At the r2SCAN+D3(BJ) level, Mo3Se7TaTe (space group P3m1) shows a lattice constant a of 3.369 Å, a lattice constant c of 26.13 Å, a density of 7.430 g/cm³, a mean distance to the nearest neighbour of 2.559 Å, a shortest distance from Se to its first shell of neighbours of 2.525 Å and a longest distance from Se to its first shell of neighbours of 2.574 Å. According to GGA-PBEsol, Au2BaMgSi2 (space group P-3m1) (remark: doubtful) has a resistivity from phonons at 300 K (along c) of 81.27 μΩ cm. According to HSE06 hybrid DFT, RbPbSbBr5Cl (space group P1) (remark: doubtful: the cells may differ in a second way, such as a distortion that only some of them made, so their differences needn't come from the stated change) has a volume of 41.5 Å³/atom. At the r2SCAN+SOC level, Ga2InLaPd (space group I-4m2) shows a density of states within about 0.2 eV of the Fermi level of 0.402 states/eV per atom. At the r2SCAN meta-GGA level, Sc4AsN3 (space group Pm-3m) shows a density of 4.429 g/cm³, a mean distance to the nearest neighbour of 2.405 Å, a lattice constant a of 4.810 Å, a mean distance from N to its 6 nearest neighbours of 2.405 Å and a mean distance from As to its 6 nearest neighbours of 2.405 Å. At the r2SCAN meta-GGA level, AlTlP2 (space group I-42d) shows a density of 5.154 g/cm³, a mean distance to the nearest neighbour of 2.431 Å, a lattice constant a of 5.751 Å, a lattice constant c of 11.43 Å and a mean distance from the P site to its 4 nearest neighbours of 2.491 Å. According to DFT-LDA, BrIO4Pb2Sb2 (space group Pm) (remark: doubtful: it relaxed to a cell whose proportions differ from the given one's by over 8%) has a hole mass (harmonic mean over directions) of 1.224 m_e, a highest zone-centre vibration of the computed cell of 549.8 cm⁻¹ and an energy of mixing from PbSbO2I and PbSbO2Br in the P21/m structure of 4.574 meV/atom. According to GGA-PBEsol, AgCuAl2Te4 (space group I-4) has a volume of 28.3 Å³/atom. At the rev-vdW-DF2 level, B2 RuAl (space group Pm-3m) (-3.6% uniaxial strain along [001], other dimensions held) shows a density of states within about 0.2 eV of the Fermi level of 0.749 states/eV per atom, a mean Fermi velocity of 5.807 10⁵ m/s, a Drude plasma energy (mean over directions) of 8.050 eV, a Drude plasma energy (in the basal plane) of 7.993 eV, a Drude plasma energy (along c) of 8.162 eV and a resistivity times mean free path, ρλ (mean over directions) of 5.457 10⁻¹⁶ Ω m². According to DFT-LDA, sphalerite-type cadmium selenide has an energy of formation of -0.53 eV/atom. As measured, CdSe (P63mc) has a formation enthalpy of -145.62 kJ/mol, or -0.7546 eV/atom. At the vdW-DF-cx level, Bi2SeTe2 (space group Immm) shows an energy of formation of -0.19 eV/atom. When Bi2SeTe2 (R-3m) is measured, the formation enthalpy is -101.6 kJ/mol (powder, 298 K, EMF of concentration cells). According to AM05, La2ScY (space group Pmmm) (remark: doubtful: it relaxed to a cell whose proportions differ from the given one's by over 8%) has a volume of 31.0 Å³/atom. According to MS0, LaFeGe3 (space group I4mm) (-2.25% biaxial strain in the (001) plane) has a density of states within about 0.2 eV of the Fermi level of 0.418 states/eV per atom, an energy relative to the unstrained cell of 13.57 meV/atom and a mean in-plane stress, positive in tension of -5.319 GPa. At the r2SCAN meta-GGA level, AuLaO2 (space group R-3m) shows a static permittivity of 12.9. According to DFT-LDA, Ba3SrMg2As4 (space group Cm) has an energy of mixing from Ba2MgAs2 and Sr2MgAs2 in the Cmc21 structure of -6.716 meV/atom. According to r2SCAN meta-GGA, K2Li2Te4Ti (space group C222) has a hole mass (harmonic mean over directions) of 0.639 m_e. At the DFT-LDA level, MoBr3 (space group R-3c) (remark: not the ground state; doubtful: a missing or small moment may come from starting with too little spin, or none) shows a computed band gap of 0.00 eV. At the GGA-PBEsol level, Zn5Pb (space group R32) (on the lattice of Ni5Pb) (remark: without LO-TO splitting) shows a top optical phonon of 290 cm-1. According to r2SCAN meta-GGA, SbTe2Se3 (space group Pm) has a volume of 28.7 Å³/atom. At the GGA-PBEsol level, Ag5Pt (space group Cmmm) shows a volume of 16.3 Å³/atom. At the WC level, IrNbTaTi (space group F-43m) shows a density of states within about 0.2 eV of the Fermi level of 0.747 states/eV per atom and a mean Fermi velocity of 3.681 10⁵ m/s. At the rMS-RPBEl level, AgCuIrTi (space group F-43m) shows a volume of 14.6 Å³/atom. At the LDA (VWN) level, Ge2Ru (space group C2/m) (+1% uniaxial strain along [100]) shows a density of states within about 0.2 eV of the Fermi level of 0.223 states/eV per atom. At the MACE-MPA-0 (machine-learned potential) level, Al3Au2In (space group P-4m2) shows a shear modulus (Hill average) of 30.05 GPa, a Young's modulus (Hill average) of 80.62 GPa, an elastic constant C11 of 128.2 GPa, an elastic constant C12 of 55.07 GPa, an elastic constant C13 of 69.23 GPa and an elastic constant C33 of 120.4 GPa. According to r2SCAN meta-GGA, FePt4Rh (space group Amm2) (on the lattice of FeRhNi4) has a density of states within about 0.2 eV of the Fermi level of 0.887 states/eV per atom, a spin polarisation near the Fermi level of 21.18 % and a largest spin moment on one atom of 3.061 μB. According to HSE06+D3, 3R-molybdenum diselenide (space group R3m) (-2% uniaxial strain along [11-20]) has a lowest optical phonon at the zone centre (negative if imaginary) of 177.7 cm⁻¹. At the r2SCAN meta-GGA level, AlGaNa2O4 (space group I-4) shows a volume of 12.5 Å³/atom. At the r2SCAN+D3(BJ) level, C2CuN2O2 (space group P-1) (remark: not the ground state; without LO-TO splitting) shows a top optical phonon of 2287 cm-1. At the PET-OMAD-S (machine-learned potential) level, CuPd2Sn (space group P4/mmm) shows a volume of 15.0 Å³/atom. According to GGA-PBEsol, LiPbRhTi (space group F-43m) (+0.5% uniaxial strain along [001]) has a static permittivity of 36.0. According to r2SCAN+rVV10, tin(II) telluride (SnTe) (space group P63mc) (remark: without LO-TO splitting) has a top optical phonon of 173 cm-1. At the GGA-PBEsol level, RhY3Zn2 (space group P4/mmm) shows a bulk modulus of 80 GPa.